Crystal & Space group & experiment & Theory & Result \\
\hline
B1 RbI & - & band gap 6.3 eV (rock salt, mostly low-temperature values) & HSE & calculated bandgap 4.91 eV \\
Fe$_2$V$_3$O$_8$ & #36 & - & r²SCAN+U & volumetric mass density 4.65 g/cm^3; energy relative to competing phases 26 meV/atom \\
NdN & Fm-3m & formation enthalpy -327 kJ/mol (rock salt) & r²SCAN & E$_{form}$ -1.60 eV atom⁻¹ \\
Li$_2$HfWO$_6$ & #146 & - & r²SCAN & magnetic moment per atom 0.00 μ_B/atom \\
CsRbCuSb & Ama2 & - & r²SCAN+rVV10 & magnetic moment per atom 0.00 μ_B/atom \\
BaFeO$_4$ & #62 & - & r²SCAN+U & volumetric mass density 4.69 g/cm^3; energy relative to competing phases 121 meV/atom \\
NaCrSe2 & R-3m & saturation moment per atom 0.75 μB (single crystal, in a saturating field, 2 K, SQUID magnetometry) & GGA-PBE & magnetic moment per atom 0.75 μ_B/atom \\
CaVHO$_2$ & #123 & - & r²SCAN & calculated lowest direct bandgap 0.35 eV \\
KAlSiS$_4$ & #82 & - & HSEsol & calculated lowest direct bandgap 5.10 eV; volumetric mass density 2.06 g/cm^3; energy relative to competing phases 61 meV/atom \\
Cs$_2$RbPtAu & #156 & - & r²SCAN with spin-orbit coupling & overall single-axis fraction of the CBM spin texture (r2SCAN) 39 %; valley splitting energy at the top of the valence band with the r2SCAN meta-GGA 0.000 meV \\
ZnAlPSe & #31 & - & r²SCAN & magnetic moment per atom 0.00 μ_B/atom \\
LiAuO$_2$ & #53 & - & GGA-PBE & E$_{form}$ -0.92 eV atom⁻¹ \\
HfTa$_5$SnSb & #25 & - & r²SCAN & cell volume per atom 18.9 A^3/atom \\
Cu(NO$_3$)$_2$ & #14 & Cu(NO3)2 (Pmn21): volume 12.92 Å³/atom (diffraction) & r²SCAN & cell volume per atom 13.9 A^3/atom \\
Li$_5$AlS$_4$ & #11 & - & HSE & calculated lowest direct bandgap 4.87 eV \\
SrNi(CN)$_4$ & #12 & - & r²SCAN & magnetic moment per atom 0.00 μ_B/atom \\
EuAlHO$_2$ & #123 & - & r²SCAN & volumetric mass density 6.72 g/cm^3; energy relative to competing phases 84 meV/atom; atomisation energy per atom 5.18 eV atom⁻¹; total DOS at the Fermi energy 0.02 per eV per atom \\
IrSeBr & #12 & - & r²SCAN+D4 & magnetic moment per atom 0.00 μ_B/atom \\
YAsSe & Pnma & - & GGA-PBE & calculated bandgap 0.33 eV \\
SrIrP & P213 & - & r²SCAN & magnetic moment per atom 0.00 μ_B/atom \\
PrOI & P4/nmm & volume 25.49 Å³/atom (diffraction) & r²SCAN+D4 & cell volume per atom 26.4 A^3/atom \\
Gd$_3$OsC$_4$ & #71 & - & r²SCAN & magnetic moment per atom 2.67 μ_B/atom \\
LiBeH2 & P4/mmm & - & r²SCAN & E$_{form}$ 0.02 eV atom⁻¹ \\
Na3PO4 & P63mc & Na3PO4 (P-421c): formation enthalpy -1925 kJ/mol (298 K) & a learned potential, on a structure that the potential relaxed and DFT didn't & V$_{MLIP}$ (MLIP-relaxed geometry, not DFT-relaxed) 13.50 A^3/atom; E$_f$ (MLIP energy and geometry, not DFT-relaxed) -2.444 eV atom⁻¹; machine-learned force field energy above the hull of competing phases (MLFF-optimised geometry, not optimised by DFT) 34 meV/atom \\
TiRh$_2$Be & #225 & - & r²SCAN & volumetric mass density 8.58 g/cm^3; atomisation energy per atom 5.70 eV atom⁻¹; total DOS at the Fermi energy 0.082 per eV per atom \\
Gd2WO6 & P212121 & - & r²SCAN+U & volumetric mass density 7.88 g/cm^3; energy relative to competing phases 17 meV/atom \\
Fr$_2$AgBi & #63 & - & r²SCAN+rVV10 & volumetric mass density 7.14 g/cm^3; energy relative to competing phases -6 meV/atom \\
TbSF & #62 & - & GGA-PBE & E$_{form}$ -3.00 eV atom⁻¹ \\
LiMnVI$_6$ & #149 & - & r²SCAN+U+rVV10 & volumetric mass density 4.95 g/cm^3; energy relative to competing phases 42 meV/atom \\
UMoB4 & Pbam & - & r²SCAN & E$_{form}$ -0.57 eV atom⁻¹ \\
CaAgAuAl$_2$ & #129 & - & r²SCAN & volumetric mass density 6.54 g/cm^3; atomisation energy per atom 3.61 eV atom⁻¹; total DOS at the Fermi energy 0.46 per eV per atom \\
Tl$_2$S$_3$ & #36 & - & r²SCAN+rVV10 & magnetic moment per atom 0.00 μ_B/atom \\